| Formula | Symmetry | Case | Method | Volume [Å³ per atom] | measured |
|---|---|---|---|---|---|
| Zr<sub>3</sub>B<sub>4</sub> | Immm, orthorhombic | - | r2SCAN | 12.1 | - |
| LiNaCs<sub>3</sub>F<sub>5</sub> | Cm, monoclinic | - | r²SCAN0 | 19.9 | - |
| TiSCl | I-4m2 | - | r2SCAN | 20.9 | - |
| Na<sub>4</sub>O<sub>3</sub>H<sub>2</sub> | Pbam, orthorhombic | - | r²SCAN+rVV10 | 12.2 | - |
| MnScZrF9 | P3m1 | - | PBEsol | 17.0 | - |
| Co<sub>2</sub>Ba<sub>2</sub>O<sub>5</sub> | C2, monoclinic | - | r²SCAN+U | 15.7 | - |
| BaTiS3 | P21 | - | r2SCAN | 23.4 | BaTiS3 (P63/mmc): volume = 22.92 Å³/atom (diffraction) |
| CdHgSe<sub>2</sub> | Pna2<sub>1</sub>, orthorhombic | - | r²SCAN+rVV10 | 28.7 | - |
| NaAcO2 | C2/c | - | r2SCAN | 18.2 | - |
| Rh<sub>6</sub>ScAs<sub>4</sub> | P-6m2, hexagonal | - | r2SCAN | 15.2 | - |
| TcNiO<sub>3</sub> | P-1, triclinic | - | r²SCAN+U | 10.3 | - |
| TiZrC<sub>2</sub> | P6<sub>3</sub>/mmc, hexagonal | - | r2SCAN | 11.6 | - |
| InFeCo<sub>2</sub>Se<sub>4</sub> | I2<sub>1</sub>2<sub>1</sub>2<sub>1</sub>, orthorhombic | - | PBE | 22.6 | - |
| BaSiB<sub>2</sub>O<sub>6</sub> | P2<sub>1</sub>/c, monoclinic | - | r2SCAN | 11.4 | - |
| CsSn | C2/c | - | r2SCAN | 49.4 | CsSn (I41/acd): volume = 45.51 Å³/atom (295 K, diffraction) |
| Be<sub>2</sub>Os | P-62m, hexagonal | - | PBE | 11.0 | - |
| La2HgGe2 | P4/mbm | - | r2SCAN | 26.4 | - |
| CsAuF4 | Immm | - | r²SCAN+rVV10 | 18.0 | - |
| MnBaAs<sub>2</sub> | P2<sub>1</sub>/m, monoclinic | - | r2SCAN | 25.8 | - |
| Ca<sub>2</sub>Cs<sub>2</sub>BrCl<sub>5</sub> | I4/mmm, tetragonal | - | r²SCAN+rVV10 | 31.7 | - |
| NaCu3S3 | P-6m2 | - | PBEsol | 16.6 | - |
| NiNa<sub>4</sub>OF<sub>4</sub> | R3m, rhombohedral | - | r²SCAN+U | 11.5 | - |
| AuCsTe | Pmma, orthorhombic | - | r²SCAN+rVV10 | 38.9 | volume = 39.55 Å³/atom (diffraction) |
| IrNpSi | Pnma, orthorhombic | - | PBE | 17.6 | - |
| K<sub>2</sub>Mg<sub>2</sub>C<sub>3</sub>O<sub>9</sub> | P6<sub>3</sub>/mmc, hexagonal | - | r²SCAN+rVV10 | 11.6 | - |
| W<sub>3</sub>P | Pm-3n, cubic | non-spin-polarized | r2SCAN | 14.7 | - |
| ZnNaN | P6<sub>3</sub>/mmc, hexagonal | - | r2SCAN | 13.5 | - |
| BaPd3SnP2 | R-3m | no spin | r²SCAN+rVV10 | 23.1 | - |
| La<sub>3</sub>SbO<sub>5</sub>H | R3m, rhombohedral | - | r²SCAN+rVV10 | 17.2 | - |
| CdYCsSe<sub>3</sub> | Cmcm, orthorhombic | - | r2SCAN | 32.1 | volume = 30.91 Å³/atom (153 K, diffraction) |
| pyrochlore Rh<sub>2</sub>Lu<sub>2</sub>O<sub>7</sub> | - | - | r2SCAN | 11.4 | - |
| RhGdH<sub>2</sub> | P4/mmm, tetragonal | - | r2SCAN | 11.8 | - |